Computed values

Cu2CdO4 (I41/amd)
functional: SevenNet-0 (machine-learned potential)
bulk modulus K: 49 GPa

H2O (P42nm), uniaxial [001] strain of +1.2%
functional: LDA
calculated band-gap energy: 5.79 eV
measured: unstrained H2O (ice, P63/mmc): optical gap = 7.4 eV (ultraviolet absorption edge)

LaSc (P4/mmm), (001) plane strained biaxially by -2%
functional: PBEsol
remark: without LO-TO splitting
highest phonon wavenumber at q = 0 (without LO–TO splitting): 160 1/cm

vacancy-ordered double perovskite Cs2SnBr6
functional: PBEsol
νH: 0.266
polycrystalline longitudinal elastic wave velocity vl: 2.057 km s⁻¹
speed of sound (shear waves, polycrystal): 1.162 km s⁻¹
Debye temperature derived from elastic moduli: 117.6 K

SiGe (P63/mmc)
functional: PBE
remark: doubtful: it includes the strain energy of another functional's geometry
structural energy difference relative to the P3m1 form: 325.2 meV per atom

Pd3Ag3Sn2 (Pmm2)
functional: MACE-MPA-0 (machine-learned potential)
remark: without LO-TO splitting
highest phonon wavenumber at q = 0 (without LO–TO splitting): 158 1/cm

ZnSiAs2 (P4/mmm)
functional: PBE+SOC
DOS near EF (about ±0.2 eV): 0.439 states/eV per atom

SnGe2Se3 (I4/mmm)
functional: SevenNet-l3i5 (machine-learned potential)
ΔHf: -0.27 eV atom⁻¹

CoAg2Cu (P2/m)
functional: PBEsol
net magnetic moment μ: 0.38 Bohr magnetons per atom

CrFeAs2 (P-3m1)
functional: PBEsol
D_calc: 7.434 g cm⁻³
average nearest-neighbor distance: 2.413 Å
unit cell dimension a: 3.592 Å
unit cell dimension c: 5.152 Å
mean distance d_avg of the 6 nearest atoms from the As site: 2.443 Å

IrCo3 (R-3m)
functional: LDA
net magnetic moment μ: 1.26 Bohr magnetons per atom

Sn2GeSe3 (P-3m1)
functional: PET-OMAD-S (machine-learned potential)
atomic volume: 24.6 Å3/atom

CeO (Fm-3m)
functional: r2SCAN
νH: 0.274
polycrystalline longitudinal elastic wave velocity vl: 5.660 km s⁻¹
speed of sound (shear waves, polycrystal): 3.160 km s⁻¹
Debye temperature derived from elastic moduli: 421.9 K

NbOSe (Cmmm)
functional: r2SCAN
remark: doubtful: it includes the strain energy of another functional's geometry
ΔHf: -1.69 eV atom⁻¹

PbSnAs2 (R3m)
functional: PBEsol+D3(BJ)
remark: doubtful: it includes the strain energy of another functional's geometry
ΔHf: 0.17 eV atom⁻¹

4H-ZnS, -2.25% equibiaxial strain in (0001), other strain components zero
functional: PBE+D3(BJ)
frequency of the lowest Γ-point optical mode (negative values denote imaginary frequencies): 36.30 1/cm

h-BN, uniaxial [1-100] strain of -2%
functional: rev-vdW-DF2
average lateral strain: 0.182 %

TaNb3VN5 (R3m), under 4 GPa pressure
functional: r2SCAN
atomic volume: 10.2 Å3/atom

HfTiSn2S8 (C2/m), sheared by +3% between the [100] and [010] axes
functional: r2SCAN
average nearest-neighbor distance: 2.495 Å
shortest bond length from Hf to its first coordination sphere: 2.530 Å
maximum first-shell bond length around hafnium: 2.582 Å

Cu3Se2 (P-421m)
functional: PBE
atomic volume: 17.9 Å3/atom
measured: volume = 17.54 Å³/atom (diffraction)

CoNi3GeSi3 (Pm)
functional: PET-OMat-S (machine-learned potential)
ΔHf: -0.43 eV atom⁻¹

YNbO4 (P21/c)
functional: r2SCAN
mean distance d_avg of the 6 nearest atoms from the Y site: 2.264 Å

PdAu4Cu3Sn4 (C2/m)
functional: LDA
remark: without LO-TO splitting
highest phonon wavenumber at q = 0 (without LO–TO splitting): 202 1/cm

Zn7SSe6 (Imm2)
functional: mBJ
calculated lowest direct bandgap: 2.890 eV